Computed values

With PBE, we obtain for Al₂AsSb (space group R3m, #160) an average electron effective mass of 0.10 m_0. Calculations on AlB₇P₈ (space group Imm2, #44) with PBE+D3(BJ) (remark: doubtful: the gap is so narrow that the bands may be inverted) yield an average electron effective mass of 0.29 m_0. Calculations on a freestanding sheet of Ga₂TeSe (-0.5% in-plane biaxial strain) with PBEsol yield an E_strained − E_unstrained of 0.638 meV atom⁻¹ and an avg. in-plane σ2D (tension > 0) of -0.403 N/m. With HSE03, we obtain for ZrVS₄ (space group P6̄m2, #187) (+0.5% (0001) biaxial strain) a maximum local spin moment of 1.200 μ_B. Calculations on TiVO4 (space group I-4m2) (+1.5% biaxial strain in the (110) plane) with PBE yield a net spin moment of 0.2 μ_B/atom. With PBEsol, we obtain for CoCuIn₂ (space group P6̄m2, #187) a net spin moment of 0.2 μ_B/atom. Calculations on lithium cobalt phosphate (space group I4̄, #82) with rev-vdW-DF2 yield a net spin moment of 0.4 μ_B/atom. In the lab, LiCoPO4 (olivine, orthorhombic, Pnma) shows a saturation moment per atom of 0.5143 μB (along b, pulsed-field magnetization). With vdW-DF-cx, we obtain for Ta₂Nb₄AsP₅ (space group Cm, #8) (remark: doubtful: it includes the strain energy of another functional's geometry) a formation energy from the elements of -1.0 eV per atom.